Within DFT-PBE, HfTaNb2N4 in P3m1, trigonal (P3m1-ordered, unlike-pair fraction 20%) is found to have a mean atomic volume of 11.0 A^3/atom.
Within PBE+D3(BJ), ordered TaW0.5Mo0.5S4 in Cm, monoclinic (biaxially strained by +1.6% in the (001) plane) is found to have an average DOS within approximately ±0.4 eV of the Fermi level of 0.411 states/eV per atom, a strain energy of 3.671 meV/atom and an average in-plane normal stress (+ tensile, − compressive) of 1.992 GPa.
Within GFN1-xTB (tight binding), NbWS3Se in C2/m, monoclinic (remark: doubtful: the cells may differ in a second way, such as a distortion that only some of them made, so their differences needn't come from the stated change) is found to have an average DOS within approximately ±0.4 eV of the Fermi level of 0.554 states/eV per atom.
Ag5CdAl2 in Pmm2 was studied in PET-OMAD-S (machine-learned potential), where its bulk modulus B0 equals 103 GPa.
Within DFT-PBE, Na2Zn in I4/mcm, tetragonal (with the lattice vectors of Na2Au) is found to have a ⟨dNN⟩ of 3.012 Å and a mean Zn-site bond distance (CN = 10) of 3.048 Å.
α-silicon nitride was studied in PBE0@PBE, where its calculated minimum vertical band gap equals 6.936 eV. In the lab, it shows an optical gap of 5.6 eV (powder, diffuse reflectance edge).
CoNi3Si4 in Pmc21 (+1.6% biaxial strain in the (001) plane) was studied in DFT-PBE, where its mean atomic volume equals 12.3 A^3/atom.
LaSc2AlO6 in R32 was studied in MACE-MPA-0 (machine-learned potential), where its E_form equals -3.33 eV/atom.
ordered Sn0.125Si0.375Ge0.5 in P-4m2, tetragonal (under uniaxial strain of +0.8% in the [001] direction) was studied in DFT-PBE, where its average strain perpendicular to the loading direction equals -0.213 %.
ordered Ba0.5Sr0.5RuO3 in Imm2, orthorhombic (biaxially strained by -1.6% in the (001) plane) was studied in DFT-PBE, where its average DOS within approximately ±0.2 eV of the Fermi level equals 0.397 states/eV per atom, its near-EF spin polarization equals -36.19 %, its max. atomic spin moment ms equals 1.318 Bohr magnetons, its strain energy equals 6.211 meV/atom and its average in-plane normal stress (+ tensile, − compressive) equals -4.681 GPa.
Within DFT-PBEsol, Fe2PtNi in Pmm2, orthorhombic (biaxially strained by -1% in the (010) plane) is found to have a largest Fe–ligand distance in the first coordination shell of 2.642 Å and an ε⊥ (normal to the (010) plane) of 0.700 %.
NbRuNiSi2 in I-4m2, tetragonal was studied in PET-OMat-S (machine-learned potential), where its E_form equals -0.48 eV/atom.
Y2In3N5 in I4/mmm, tetragonal was studied in PET-OMat-S (machine-learned potential), where its G_VRH equals 96.58 GPa, its VRH-averaged elastic modulus E equals 238.5 GPa, its elastic modulus C11 equals 275.0 GPa, its elastic modulus C12 equals 51.14 GPa, its elastic modulus C13 equals 107.6 GPa and its elastic modulus C33 equals 274.3 GPa.
rock-salt lithium chloride (+2% biaxial (001) strain at constant perpendicular cell length) was studied in DFT-HSE06, where its calculated VBM–CBM gap equals 7.71 eV. In the lab, unstrained LiCl (NaCl structure, Fm-3m) shows a band gap of 9.4 eV.
Within PET-MAD-S 1.6 (machine-learned potential), a sheet of ordered W0.5Mo0.5Te2 is found to have an average in-plane Young's modulus Y2D of 75.96 N/m.
A sheet of Nb2MoReSeS7 (biaxially strained in plane by +1.5%) was studied in DFT-PBEsol (remark: doubtful), where its vacuum work function equals 5.48 eV.